Computed values

Calculations on the (11-20) surface of ZrTiCS (R3m) (8.4 Å film) with RPBE yield a DOS within ~0.2 eV of EF of 0.529 states/eV per atom.

With PBEsol, we obtain for the (11-20) surface of AgInSn (P3m1) (8.7 Å film) a DOS within ~0.2 eV of EF of 0.345 states/eV per atom.

With LDA, we obtain for PtTiSiGe (100) (#31) (7.3 Å slab) a DOS within ~0.2 eV of EF of 0.757 states/eV per atom.

With PBEsol, we obtain for γ-TiCu (P4/nmm) a DOS within ~0.2 eV of EF of 0.626 states/eV per atom and an average band velocity magnitude at EF of 3.788 10⁵ m/s.

With PBE, we obtain for PtCu (#123) (remark: doubtful) a DOS within ~0.2 eV of EF of 0.895 states/eV per atom.

With PBE, we obtain for FeCo (11-20) (#187) (3.7 Å slab) (remark: not the ground state) a DOS within ~0.2 eV of EF of 1.141 states/eV per atom and a maximum local spin moment of 2.920 μ_B.

With LDA, we obtain for B2 CoAl (Pm-3m) a DOS within ~0.2 eV of EF of 0.460 states/eV per atom and an average band velocity magnitude at EF of 3.162 10⁵ m/s.

With PBEsol, we obtain for Ag3Pd (100) (#139) (10.3 Å slab) a DOS within ~0.2 eV of EF of 0.293 states/eV per atom.

With PBEsol, we obtain for a slab model of the (110) surface of PbAgLi2 (slab thickness of about 9 Å) a DOS within ~0.2 eV of EF of 0.386 states/eV per atom.

Calculations on MoN (11-20) (#194) (5.7 Å slab) with vdW-DF-cx yield a DOS within ~0.2 eV of EF of 0.578 states/eV per atom.

With PBE, we obtain for Al4Ni3Pt (#65) a DOS within ~0.2 eV of EF of 0.400 states/eV per atom.

Calculations on NiPdSi2 (110) (#99) (4.6 Å slab) with PBE (remark: doubtful: the k-mesh, or the interpolation on it, may be too coarse) yield a DOS within ~0.2 eV of EF of 0.290 states/eV per atom.

With LDA, we obtain for the (001) surface of Ba2IrO4 (I4/mmm) (6.5 Å film) a DOS within ~0.2 eV of EF of 0.478 states/eV per atom.

Calculations on SnInAu (#166) with PBE+D3(BJ) yield a DOS within ~0.2 eV of EF of 0.363 states/eV per atom.

Calculations on Ge5Si3C2 (#160) with PBE+D3 yield a DOS within ~0.2 eV of EF of 0.121 states/eV per atom.

Calculations on the (010) surface of CaSb2 (P21/m) (10.7 Å film) with r2SCAN yield a DOS within ~0.2 eV of EF of 0.666 states/eV per atom.

Calculations on CoPtGeSi (Pmc21) with r2SCAN yield a DOS within ~0.2 eV of EF of 0.203 states/eV per atom.

With r2SCAN, we obtain for the (110) surface of B2 TiCo (Pm-3m) (8.4 Å film) (remark: doubtful) a DOS within ~0.2 eV of EF of 0.571 states/eV per atom, an electron spin polarization in an energy window around EF of 23.63 % and a maximum local spin moment of 1.316 μ_B.

With PBE+D3(BJ), we obtain for a 2D slab of ScSbSeTe2 (#160) (2L) (remark: doubtful) a DOS within ~0.2 eV of EF of 0.225 states/eV per atom.

Calculations on Cd3SSe2 (11-20) (#164) (5.9 Å slab) with RPBE yield a DOS within ~0.2 eV of EF of 0.315 states/eV per atom.

With PBE, we obtain for Al4CuTi (010) (#38) (7.9 Å slab) a DOS within ~0.2 eV of EF of 0.579 states/eV per atom.

With LDA, we obtain for the (11-20) surface of NiAgIn3 (P3m1) (7.0 Å film) a DOS within ~0.2 eV of EF of 0.482 states/eV per atom.

Calculations on face-centered cubic Co with PBE yield a DOS within ~0.2 eV of EF of 1.188 states/eV per atom, an average band velocity magnitude at EF of 3.697 10⁵ m/s, an electron spin polarization in an energy window around EF of -74.44 % and a maximum local spin moment of 1.680 μ_B. Measurements on Co (cubic close-packed (fcc), nanocrystalline, Fm-3m) find an ordered moment of 1.8 μB (film, 21.6 nm, for Co, 300 K, SQUID magnetometry).

Calculations on PdPt3Mo2 (110) (#25) (9.0 Å slab) with PBE yield a DOS within ~0.2 eV of EF of 0.698 states/eV per atom.